DFT results

Formula & Symmetry & Case & Method & Remark & Result & expt. \\
\hline
Zn$_{2}$PtY$_{3}$ & P-3m1, no. 164 & - & SevenNet-0 (machine-learned potential) & - & lowest zone-centre optic mode frequency (negative when imaginary) 58.01 cm⁻¹ & - \\
ordered Mg$_{0.8}$Hg$_{0.2}$Se & R-3m, no. 166 & - & DFT-PBEsol & doubtful: the gap is so narrow that the bands may be inverted & hole eff. mass (directional harmonic avg.) 0.465 m_0 & - \\
MnIn$_{3}$Cd$_{2}$S$_{8}$ & R-3m, no. 166 & - & MS2 & - & average volume per atom 22.3 Å^3/atom & - \\
Bi$_{2}$CaLi$_{2}$Na$_{2}$ & R-3m, no. 166 & - & vdW-DF-C09 & - & electron effective mass m* 0.05 m_0 & - \\
SnSbSe$_{2}$ & P2$_{1}$/m, no. 11 & -1.5% (001) biaxial strain, out-of-plane dimension fixed & DFT-PBEsol & - & mean density of states in a window of roughly ±0.2 eV centred on E$_{F}$ 0.221 states/eV per atom; strain energy per atom 2.051 meV per atom; direction-averaged in-plane stress σ$_{ip}$ (positive for tension) -0.509 GPa & - \\
K$_{3}$SeF & Pm-3m, no. 221 & keeping the K$_{3}$TeF lattice & GW (G₀W₀@LDA) & - & computed direct band gap 3.392 eV & - \\
Al$_{3}$Cu$_{3}$Rh & R3m, no. 160 & - & AM05 & - & mean density of states in a window of roughly ±0.2 eV centred on E$_{F}$ 0.401 states/eV per atom & - \\
NbSiC$_{2}$ & P6$_{3}$mc, no. 186 & - & DFT (r2SCAN) & - & mean density of states in a window of roughly ±0.2 eV centred on E$_{F}$ 0.384 states/eV per atom & - \\
Pd$_{2}$Te$_{3}$ & R-3m, no. 166 & - & r2SCAN+rVV10 & - & average volume per atom 23.1 Å^3/atom & - \\
BiTaSc & I4/mmm, no. 139 & - & DFT-PBEsol & - & formation energy from the elements -0.30 eV/atom & - \\
Ni$_{2}$PtCoSi$_{4}$ & Pm, no. 6 & - & DFT-PBEsol & - & computed E$_{g}$ 0.00 eV & - \\
CrLi$_{2}$Br$_{4}$ & C2/m, no. 12 & +0.8% equibiaxial strain in (010) & hybrid DFT (HSE06) & - & net spin moment 0.00 Bohr magnetons per atom & - \\
NbSn3S2Se6 & P2/m & - & vdW-DF2 & - & mean density of states in a window of roughly ±0.4 eV centred on E$_{F}$ 0.279 states/eV per atom & - \\
HgCd$_{6}$S$_{3}$Te$_{4}$ & R3m, no. 160 & - & PET-MAD-S 1.6 (machine-learned potential) & - & lowest zone-centre optic mode frequency (negative when imaginary) 13.84 cm⁻¹ & - \\
TiIrCuIn & F-43m & - & SCAN & doubtful: it includes the strain energy of another functional's geometry & formation energy from the elements -0.46 eV/atom & - \\
Mo$_{4}$NbAl$_{3}$ & P4/mmm, no. 123 & -1% equibiaxial strain in (100) & PET-OMat-S (machine-learned potential) & - & strain energy per atom 3.958 meV per atom; direction-averaged in-plane stress σ$_{ip}$ (positive for tension) -4.016 GPa & - \\
La2CdPtO6 & R-3 & +2.4% uniaxial strain along [1-100] & B3LYP & - & computed direct band gap 3.740 eV & - \\
ordered Ta$_{0.8}$Nb$_{0.2}$Mo & P4/mmm, no. 123 & - & DFT (r2SCAN) & - & cell parameter a 3.221 Å; lattice constant c 16.08 Å; D$_{calc}$ 12.90 g cm⁻³; mean nearest-neighbour distance 2.787 Å & - \\
Sn$_{2}$Mn$_{2}$Lu & I4/mmm, no. 139 & keeping the LuMn$_{2}$Ge$_{2}$ lattice & vdW-DF2 & - & mean density of states in a window of roughly ±0.2 eV centred on E$_{F}$ 0.605 states/eV per atom; spin polarization around the Fermi energy -26.30 %; largest atomic spin magnetic moment 2.245 μB & - \\
Hf$_{2}$Cu$_{2}$In$_{2}$Se$_{5}$S & Pm, no. 6 & uniaxial strain ε = +3% along [100] & DFT-PBEsol & - & strain energy per atom 2.152 meV per atom; tension-positive uniaxial stress 1.062 GPa & - \\
C$_{8}$H$_{16}$N$_{2}$O$_{8}$S$_{2}$ & P-1, no. 2 & P = 6 GPa & r2SCAN+D3(BJ) & - & average volume per atom 7.5 Å^3/atom & C8H16N2O8S2 (P-1) at ambient pressure: volume 9.32 Å³/atom (295 K, diffraction) \\
Hg$_{3}$S$_{2}$Se & P-4m2, no. 115 & P-4m2 ordered phase, 22% dissimilar pairs & PBEsol+D3 & doubtful: it includes the strain energy of another functional's geometry & formation energy from the elements -0.26 eV/atom & - \\
RuGe$_{2}$ & P4/mmm, no. 123 & - & hybrid DFT (HSE06) & - & computed E$_{g}$ 0.00 eV & - \\
Zn$_{2}$CuCdO$_{4}$ & P2/m, no. 10 & - & DFT-PBEsol & - & mean density of states in a window of roughly ±0.2 eV centred on E$_{F}$ 0.451 states/eV per atom & - \\
SbOCl & P4/nmm, no. 129 & keeping the SbOBr lattice & r2SCAN+D3(BJ) & - & onset of the high-absorption region (α ≥ 10/μm) 3.725 eV; optical reflectance for 589 nm light 19.30 %; refractive index at 589 nm 2.567; 589 nm extinction coefficient 0.000; refractive index at 193 nm 1.724; 193 nm extinction coefficient 2.216 & - \\
NaO & Cmce, no. 64 & - & DFT-PBEsol & - & electron effective mass m* 0.94 m_0 & - \\
CuNa$_{2}$Cl$_{3}$ & I4/mmm, no. 139 & - & hybrid DFT (HSE06) & - & computed E$_{g}$ 3.11 eV & - \\
Na4Li4HfZrO8 & P-1 & - & DFT (r2SCAN) & - & computed direct band gap 3.995 eV & - \\
RuPt6Ni & P4/mmm & - & HSE12s & doubtful & average volume per atom 14.8 Å^3/atom & - \\
La$_{4}$Ca$_{4}$Sb$_{3}$As & Amm2, no. 38 & - & DFT-PBEsol & - & mean density of states in a window of roughly ±0.4 eV centred on E$_{F}$ 0.693 states/eV per atom & - \\
Ni$_{2}$FeTa & P4/mmm, no. 123 & - & SevenNet-l3i5 (machine-learned potential) & - & bulk modulus B$_{0}$ 241 GPa & - \\
MoNbCN & P3m1, no. 156 & - & hybrid DFT (HSE06) & doubtful: it includes the strain energy of another functional's geometry & formation energy from the elements -0.46 eV/atom & - \\